Crystal; Symmetry; Theory; Refractive index anisotropy (Δn); n; experimental value
disodium peroxide (Na2O2); P42/mnm, no. 136; r2SCAN, of the electrons alone, at long wavelengths; 0.058; 1.474; -
CaGa2P2; P63/mmc, no. 194; r2SCAN, of the electrons alone, at long wavelengths; 0.068; 3.220; -
CsHf2Se3F3; P-3; r2SCAN, of the electrons alone, at long wavelengths; 0.924; 2.372; -
MoSe2; R3m; HSE06+D3, of the electrons alone, at long wavelengths; 1.113; 3.680; "MoSe2 (2H, P63/mmc): refractive index 3.26 (at 400 nm, Kramers-Kronig reflectivity); MoSe2 (layered, uniaxial, P63/mmc): size of the birefringence 1.44 (at 1550 nm, optically negative, spectroscopic ellipsometry)"
anti-Ruddlesden-Popper Ca4Sb2O; I4/mmm; r2SCAN, of the electrons alone, at long wavelengths; 0.104; 2.776; -
K3SrB5O10; P-1; r2SCAN, of the electrons alone, at long wavelengths; 0.045; 1.561; -
plumbous iodide (PbI2); R3m, no. 160; r2SCAN, of the electrons alone; 0.116; 2.367; PbI2 (P-3m1): refractive index 2.7
KHgScS3; P21/m; r2SCAN, of the electrons alone, at long wavelengths; 0.678; 2.320; -